Computed values

C2 S5 Se1 Tl4 in #5 was studied in HLE16 (remark: doubtful), where its hole mass (harmonic mean over directions) equals 2.078 m_e.
Within r²SCAN, Ge1 K1 P1 in #160 is found to have a hole mass (harmonic mean over directions) of 0.410 m_e.
S2 Se1 Y2 in #166 was studied in rMS-RPBEl, where its hole mass (harmonic mean over directions) equals 1.037 m_e.
Al2 Ge1 Se1 in #122 was studied in r²SCAN, where its hole mass (harmonic mean over directions) equals 0.531 m_e.
Within SCAN, Ge1 O4 Zr1 in #65 is found to have a hole mass (harmonic mean over directions) of 1.711 m_e.
Within r²SCAN+D3(BJ), AlInSi2O6 in P312 is found to have a hole mass (harmonic mean over directions) of 3.992 m_e.
Within vdW-DF-C09, H6 Pd1 Rb2 in #225 (biaxial ε∥ = -0.5%, (001) plane) (remark: doubtful) is found to have a hole mass (harmonic mean over directions) of 4.180 m_e.
Mg1 Pb4 Te7 Zn2 in #44 was studied in r²SCAN, where its hole mass (harmonic mean over directions) equals 0.595 m_e.
Within PBEsol, SrSn2NiF8 in P2/m (on the lattice of SrCo2NiF8) is found to have a hole mass (harmonic mean over directions) of 1.455 m_e and a largest spin moment on one atom of 1.595 μB.
Br2 Cl1 Cs2 Hg2 I3 in #6 (+1.6% uniaxial deformation along [001], cell otherwise fixed) was studied in SOGGA (remark: doubtful: the cell may not be fully relaxed), where its hole mass (harmonic mean over directions) equals 2.017 m_e.
Ba1 N2 Si1 in #122 was studied in r²SCAN, where its hole mass (harmonic mean over directions) equals 0.743 m_e.
Ca1 O5 Ti2 in #2 was studied in r²SCAN (remark: doubtful), where its hole mass (harmonic mean over directions) equals 4.997 m_e.
Al1 Ge1 O6 Ta1 in #102 was studied in OFR2, where its hole mass (harmonic mean over directions) equals 1.650 m_e.
F6 Ge1 Sr1 in #166 was studied in PBEsol, where its hole mass (harmonic mean over directions) equals 2.801 m_e, its shear modulus (Hill average) equals 22.36 GPa, its Young's modulus (Hill average) equals 60.00 GPa, its elastic constant C11 equals 82.71 GPa and its elastic constant C12 equals 56.04 GPa.
S8 Sn3 Zr1 in #156 was studied in r²SCAN+D3(BJ) (remark: doubtful), where its hole mass (harmonic mean over directions) equals 0.430 m_e.
Br4 Cl2 K1 Li1 Te1 in #5 was studied in vdW-DF-cx (remark: doubtful), where its hole mass (harmonic mean over directions) equals 4.153 m_e.
HfTi3Si2C6 in P3m1 (+2.4% uniaxial strain along [11-20]) was studied in r²SCAN (remark: doubtful), where its hole mass (harmonic mean over directions) equals 3.023 m_e.
C1 O2 in #136 was studied in vdW-DF-cx (remark: doubtful), where its hole mass (harmonic mean over directions) equals 4.052 m_e.
Within LDA, C6 Co1 Cs2 K1 N6 in #225 (remark: doubtful) is found to have a hole mass (harmonic mean over directions) of 7.227 m_e.
Within HLE17, 3R-MoSe2 in #160 (+2% uniaxial strain parallel to [0001]) is found to have a hole mass (harmonic mean over directions) of 1.211 m_e. In experiments on MoSe2 (P63/mmc), the hole mass is 0.6 m_e (monolayer, 80 K, micro-ARPES).
SbAl3N4 in Cm was studied in r²SCAN, where its hole mass (harmonic mean over directions) equals 1.003 m_e.
Within PBEsol, O5 Ti1 W1 in #15 is found to have a hole mass (harmonic mean over directions) of 2.530 m_e.
Ge1 N8 Sn5 in #166 was studied in AK13, where its hole mass (harmonic mean over directions) equals 0.959 m_e.
Within PBEsol, Br3 Cl1 Cs2 Ge1 in #71 (biaxial ε∥ = -3%, (001) plane) is found to have a hole mass (harmonic mean over directions) of 0.113 m_e, an energy relative to the unstrained cell of 11.29 meV/atom and a mean in-plane stress, positive in tension of -1.768 GPa.